First-principles data

DFT (r2SCAN) predicts that YPt2Al [Pnma] has an E_form of -1.24 eV atom⁻¹. DFT (r2SCAN) predicts that Rh2Pd3Pt2 [P-1] has an E_form of 0.01 eV atom⁻¹. DFT (r2SCAN) gives La3Cu9Ga2 [Immm] an E_form of -0.22 eV atom⁻¹. r2SCAN+rVV10 gives Cs2CuBr7 [I4/mmm] an E_form of -0.99 eV atom⁻¹. r2SCAN+U+rVV10 predicts that LiSrMnCl6 [C2] has an E_form of -1.93 eV atom⁻¹. DFT (r2SCAN) gives SrFeRhGe2 [I-4m2] an E_form of -0.53 eV atom⁻¹. DFT (r2SCAN) predicts that Y3AgAl2 [P4/mmm] has an E_form of -0.40 eV atom⁻¹. DFT (r2SCAN) gives Mg5InGa6 [Immm] an E_form of -0.08 eV atom⁻¹. r2SCAN+rVV10 gives Cs6TeI2Br2 [C2/m] an E_form of -1.65 eV atom⁻¹. DFT (r2SCAN) predicts that Pr4B4O11F2 [C2/c] has an E_form of -3.37 eV atom⁻¹. DFT (r2SCAN) predicts that TbRhSn [P-62m] has an E_form of -0.97 eV atom⁻¹. DFT (r2SCAN) predicts that Sr2Ca2Cu3GaO9 [Ima2] has an E_form of -2.11 eV atom⁻¹. DFT (r2SCAN) gives La2NiCu5 [Cmcm] an E_form of -0.12 eV atom⁻¹. r2SCAN+rVV10 gives Sr2CaInO [P4/mmm] an E_form of -1.53 eV atom⁻¹. DFT (r2SCAN) predicts that SrLaPt2As2 [P-3m1] has an E_form of -1.33 eV atom⁻¹. DFT (r2SCAN) predicts that AgZnIn2 [Amm2] has an E_form of 0.01 eV atom⁻¹. DFT (r2SCAN) predicts that Rh6Sn4B [P63/mmc] has an E_form of -0.51 eV atom⁻¹. DFT (r2SCAN) predicts that Ni2AuIn4 [R-3m] has an E_form of -0.17 eV atom⁻¹. DFT (r2SCAN) gives Zr3Au2Zn7 [R-3m] an E_form of -0.36 eV atom⁻¹. DFT (r2SCAN) gives ZrTi2Ni2Pd2As4 [Pm] an E_form of -0.77 eV atom⁻¹. When KClO4 (Pnma) is measured, the formation enthalpy is -432.8 kJ/mol (298.15 K, evaluated thermochemical table). DFT (r2SCAN) predicts that KClO4 [Pnma] has an E_form of -0.74 eV atom⁻¹. r2SCAN+U predicts that Zn2CrTa2O8 [P-1] has an E_form of -2.54 eV atom⁻¹. r2SCAN+rVV10 predicts that Na3Ca2PaSe6 [C2/m] has an E_form of -1.81 eV atom⁻¹. DFT (r2SCAN) gives SrRh6SiBi3 [P-6m2] an E_form of -0.42 eV atom⁻¹. r2SCAN+U gives Ba4CaCu2V4F28 [C2] an E_form of -3.38 eV atom⁻¹. DFT (r2SCAN) predicts that Pd(PO4)(OH) [P-1] has an E_form of -1.37 eV atom⁻¹. r2SCAN+U predicts that TlNi2SbO6 [R3] has an E_form of -1.31 eV atom⁻¹. DFT (r2SCAN) gives YVPt6 [P4/mmm] an E_form of -0.77 eV atom⁻¹. DFT (r2SCAN) gives Cu3Cr8GeS16 [R3m] an E_form of -0.89 eV atom⁻¹. r2SCAN+U gives LiCo2TeO6 [P1] an E_form of -1.38 eV atom⁻¹. DFT (r2SCAN) predicts that Y3Mg3AgAl2 [P-62m] has an E_form of -0.37 eV atom⁻¹. DFT (r2SCAN) predicts that La6Ru2IrAu [R3] has an E_form of -0.47 eV atom⁻¹.